DFT results

r²SCAN+rVV10 predicts that gamma-indium monoselenide (R3m, rhombohedral) has a formation energy of -0.65 eV per atom. Experimentally, it has a formation enthalpy of -118 kJ/mol (rhombohedral, 298 K). r²SCAN predicts that KAg2SbS4 (I-42m) has a formation energy of -0.49 eV per atom. r²SCAN gives ε-tantalum nitride (P-62m, hexagonal) a formation energy of -1.36 eV per atom. Experimentally, TaN (hexagonal) has a formation enthalpy of -251 kJ/mol, or -1.3 eV/atom (298 K). r²SCAN+U predicts that Mg4Mo2O9 (C2/c) has a formation energy of -2.55 eV per atom. r²SCAN+rVV10 predicts that Hf2InC MAX phase (P63/mmc) has a formation energy of -0.84 eV per atom. r²SCAN+rVV10 predicts that TbTe (Fm-3m) has a formation energy of -1.56 eV per atom. Measurements on it find a formation enthalpy of -340 kJ/mol (powder, 298 K, EMF of concentration cells). HSEsol gives Mg<sub>2</sub>CdSe<sub>3</sub> (magnesium cadmium selenide) (Cmc2<sub>1</sub>, orthorhombic) a formation energy of -1.18 eV per atom. r²SCAN gives Mg<sub>2</sub>Ni<sub>2</sub>Sn intermetallic (Immm, orthorhombic) a formation energy of -0.18 eV per atom. r²SCAN+rVV10 predicts that cubic zirconia (Fm-3m, cubic) has a formation energy of -3.76 eV per atom. When ZrO2 (monoclinic, P21/c) is measured, the formation enthalpy is -1094.3 kJ/mol, or -3.7806 eV/atom (298 K). r²SCAN predicts that SrNi<sub>2</sub>Ge<sub>2</sub> (strontium nickel germanide) (I4/mmm, tetragonal) (no spin) has a formation energy of -0.52 eV per atom. r²SCAN predicts that LuZrN2 (R-3m) has a formation energy of -2.02 eV per atom. r²SCAN gives Ca<sub>2</sub>MnIr<sub>3</sub> intermetallic (R-3m, rhombohedral) a formation energy of -0.50 eV per atom. HSE predicts that CdBe<sub>2</sub>Se<sub>3</sub> (cadmium beryllium selenide) (Cc, monoclinic) has a formation energy of -0.83 eV per atom. r²SCAN gives NaLu<sub>2</sub>F<sub>7</sub> (sodium lutetium fluoride) (Cmm2, orthorhombic) a formation energy of -4.07 eV per atom. r²SCAN predicts that RbSc(SeO<sub>3</sub>)<sub>2</sub> (R-3m, rhombohedral) has a formation energy of -1.78 eV per atom. r²SCAN+rVV10 predicts that Sn(OH)Br (C2/m, monoclinic) has a formation energy of -1.08 eV per atom. r²SCAN gives ordered ZnSiAs<sub>0.5</sub>P<sub>1.5</sub> (C2, monoclinic) a formation energy of -0.37 eV per atom. r²SCAN+rVV10 gives alpha-vanadium pentoxide (Pmmn, orthorhombic) a formation energy of -2.51 eV per atom. Measurements on it find a formation enthalpy of -1551 kJ/mol (powder, 298 K, standard enthalpy quoted from the CRC Handbook). r²SCAN gives Fe5Ir4 (I4/mmm) a formation energy of -0.06 eV per atom. r²SCAN gives Fe<sub>7</sub>Ni<sub>5</sub> intermetallic (P4/mmm, tetragonal) a formation energy of -0.08 eV per atom. r²SCAN gives Zn<sub>3</sub>CoFe<sub>8</sub>O<sub>16</sub> (zinc cobalt iron oxide) (P-4m2, tetragonal) a formation energy of -1.62 eV per atom. GGA-PBEsol gives Si2TeSe (Pm) a formation energy of 0.10 eV per atom. r²SCAN gives Tb5As4S (I4/m) a formation energy of -1.96 eV per atom. r²SCAN+rVV10 predicts that Hg<sub>5</sub>Re<sub>2</sub>O<sub>10</sub> (mercury rhenium oxide) (P2<sub>1</sub>/c, monoclinic) has a formation energy of -1.15 eV per atom. r²SCAN gives ordered Cd<sub>0.25</sub>Zn<sub>0.75</sub>S (P-43m, cubic) a formation energy of -0.92 eV per atom. r²SCAN predicts that half-Heusler MgCuSn has a formation energy of -0.19 eV per atom. r²SCAN predicts that Mn2AlSi2 (C2/m) has a formation energy of -0.17 eV per atom. r²SCAN predicts that BaCu<sub>2</sub>Ga intermetallic (R-3m, rhombohedral) has a formation energy of -0.25 eV per atom. r²SCAN predicts that BaLaO (barium lanthanum oxide) (P4/nmm, tetragonal) has a formation energy of -2.04 eV per atom. r²SCAN gives LuInO3 (Ibca) a formation energy of -2.83 eV per atom. r²SCAN predicts that ZrNbO<sub>4</sub>F (P222<sub>1</sub>, orthorhombic) has a formation energy of -3.34 eV per atom. r²SCAN gives Sr3Mg6In5 (Immm) a formation energy of -0.36 eV per atom.